Computed values

compound  symmetry  case  method  remark  result  observed
Pd3Li3Al2  Pmm2  -  LAK  -  density of states within about 0.4 eV of the Fermi level 0.373 states/eV per atom  -
CdZn2O3  P6_3mc  substitutional nitrogen on the oxygen site (NO) (next to 3 Cd and 1 Zn), 1 in 18  DFT (r2SCAN)  -  net spin moment of the cell 1.002 μB; largest spin moment on one atom 0.488 μB  -
Al3As2P  I-4m2  -  DFT (r2SCAN)  doubtful  mean electron mass 0.32 m_e  -
BiSbTe3  -  nanosheet  revPBE  -  ionization energy 5.13 eV  -
VMn3O8  R-3m  sheet, 1 layer  DFT (PBE)  -  density of states within about 0.2 eV of the Fermi level 0.282 states/eV per atom; spin polarisation near the Fermi level 65.59 %; largest spin moment on one atom 2.841 μB  -
HfZrS3Te  Cm  nanosheet, 1 layer  DFT-LDA  doubtful  density of states within about 0.2 eV of the Fermi level 0.123 states/eV per atom  -
AgCu3O2  R-3m  -  MACE-MPA-0 (machine-learned potential)  -  bulk modulus 72 GPa  -
Zr2CN  Pmmm  under +3% of biaxial strain in the (100) plane ({110} on the underlying cubic axes)  RPBE  -  density of states within about 0.4 eV of the Fermi level 0.259 states/eV per atom  -
WSeTe  P6_3mc  nanosheet, 2 layers  PBE+D3(BJ)  doubtful  electron affinity 3.16 eV  -
Li4Br3Cl  Pm-3m  -  DFT (r2SCAN)  -  computed band gap 6.13 eV  -
MnPtSb  F-43m  -  DFT (PBEsol)  -  lattice constant a 6.140 Å  a = 6.221 Å (295 K, powder X-ray diffraction)
MgCr2O4 (magnesium chromite)  I4_1/amd  neutral vacant chromium site (VCr), 28-atom cell  DFT (PBEsol)  -  net spin moment of the cell 2.053 μB; largest spin moment on one atom 2.651 μB  -
2H-CdI2  P-3m1  sheet, 4 layers  PBE+D3(BJ)  -  mean distance to the nearest neighbour 3.000 Å; height between the outermost atoms 24.01 Å; mean spacing of the layers 6.846 Å  -
Ag2CuSn  Pmn21  (100) surface, 6.9 Å film  DFT (PBEsol)  -  mean distance to the nearest neighbour 2.787 Å; distance between the film's outermost nuclei 4.944 Å; shortest distance between two atoms 2.731 Å  -
HfTiGe2Si2  F222  -  DFT (PBE)  -  energy of formation -0.44 eV/atom  -
CuPt-type InGaP2(11-20) surface  -  4.0 Å film  DFT (r2SCAN)  -  surface energy 0.59 J/m2  -
GdY2Fe9  R3m  -  SevenNet-l3i5 (machine-learned potential)  -  energy of formation -0.12 eV/atom  -
In3As2Sb(100) surface  I-4m2  4.4 Å film  PW91  -  ionization energy 4.79 eV  -
InGaN2  R3m  (11-20) surface, 10.1 Å film  DFT (PBE)  -  ionization energy 5.16 eV  -
SnPtTe4  Imma  -  PET-MAD-S 1.6 (machine-learned potential)  without LO-TO splitting  top optical phonon 171 cm-1  -
Mo2SSeTe2  Cm  -  rVV10  -  computed widest gap near the Fermi level 0.522 eV; computed gap between filled and empty levels 0.522 eV  -
InBi  P63/mmc  (11-20) surface, 4.3 Å film  DFT-LDA  doubtful  density of states within about 0.4 eV of the Fermi level 0.741 states/eV per atom  -
GeC2O6  C222  -  DFT (PBEsol)  -  computed band gap 3.97 eV  -
In3Sb3Se4S2Te3  -  nanosheet  DFT (PBEsol)  -  energy of formation -0.32 eV/atom  -
In2Ga2AlAs5  Imm2  -  DFT (PBEsol)  -  bulk modulus 64 GPa  -
zinc-blende gallium monoarsenide  -  -  DFT (PBE)  -  shear modulus (Hill average) 40.17 GPa; Young's modulus (Hill average) 98.55 GPa; elastic constant C11 97.73 GPa; elastic constant C12 41.27 GPa; elastic constant C44 50.89 GPa  shear modulus = 47 GPa (polycrystal, 298 K), Young's modulus = 117 GPa, C11 = 119 GPa (300 K), C12 = 54.8 GPa, C44 = 60.4 GPa
beta-InGaO3  -  -  MACE-MPA-0 (machine-learned potential)  -  volume 12.0 Å³/atom  InGaO3 (P63/mmc): volume = 11.42 Å³/atom (diffraction)
MnFeAl2Sn2(001) surface  P-4m2  6.0 Å film  DFT (PBE)  -  work function 4.51 eV  -
ScInAl2O6  R3  -  DFT (PBE)  doubtful  hole mass (harmonic mean over directions) 4.935 m_e  -
Y4C4IBr3  -  nanosheet  DFT (PBE)  doubtful  density of states within about 0.4 eV of the Fermi level 0.239 states/eV per atom  -
Sn2SeS3  P-3m1  sheet, 1 layer  PBE+D3(BJ)  -  electron affinity 5.23 eV  -
trigonal barium silicide(11-20) surface  P-3m1  8.2 Å film  RPBE  -  density of states within about 0.2 eV of the Fermi level 0.340 states/eV per atom  -